Computed values

| crystal | symmetry | system | experiment | functional | result |
|---|---|---|---|---|---|
| ordered Hf$_{0.5}$Zr$_{0.5}$Mo$_2$ | F$\bar{4}$3m | - | - | GGA-PBEsol | room-temperature resistivity 12.5 μΩ·cm |
| Pb$_2$SO | Pmc2$_1$ | - | - | r²SCAN+rVV10 | conduction-band effective mass 0.36 m0 |
| ZnRb$_2$Cl$_4$ | I4/mmm | - | ZnRb2Cl4 (Pnma): volume = 29.95 Å³/atom (diffraction) | r²SCAN | volume per atom 28.4 A^3/atom |
| Al$_2$Ga$_2$InSb$_5$ | Cm | - | - | r²SCAN | ⟨d$_{NN}$⟩ (Sb site, 4-fold coordination) 2.701 Å |
| CuGe2P3 | Imm2 | - | CuGe2P3 (E1, F-43m): bulk modulus = 86.7 GPa | GGA-PBEsol | bulk modulus B 89 GPa |
| GaV | Cmcm | - | - | LDA | heat of formation -0.16 eV/atom |
| Zn$_4$Hg$_2$S$_3$Te$_3$ | P3m1 | - | - | PET-OMAD-S (machine-learned potential) | heat of formation -0.38 eV/atom |
| Au$_5$Ru | Cmmm | - | - | GGA-PBEsol | density of states within about 0.2 eV of the Fermi energy 0.916 states/eV per atom; spin polarization near the Fermi level -3.49 %; shear modulus (VRH average) 32.35 GPa; polycrystalline Young's modulus (Hill) 91.49 GPa; maximum local spin moment 0.104 μ_B; Voigt-Reuss-Hill Poisson ratio ν$_{VRH}$ 0.414 |
| Pd$_3$Se$_2$ | R32 | - | - | HSE06 | theoretical band gap 0.00 eV |
| Al$_7$InN$_5$AsP$_2$ | Pm | uniaxial strain ε = -1% along [010] | - | PET-OMAD-S (machine-learned potential) | lowest zone-center optical phonon frequency (negative if imaginary) 52.77 cm-1 |
| ZnSmMg | P$\bar{6}$2m | - | - | GGA-PBEsol | density of states within about 0.2 eV of the Fermi energy 4.138 states/eV per atom; spin polarization near the Fermi level 81.56 %; maximum local spin moment 5.739 μ_B |
| SnZnCuIr | I$\bar{4}$m2 | - | - | HSE06 | Debye temperature (elastic) 312.5 K |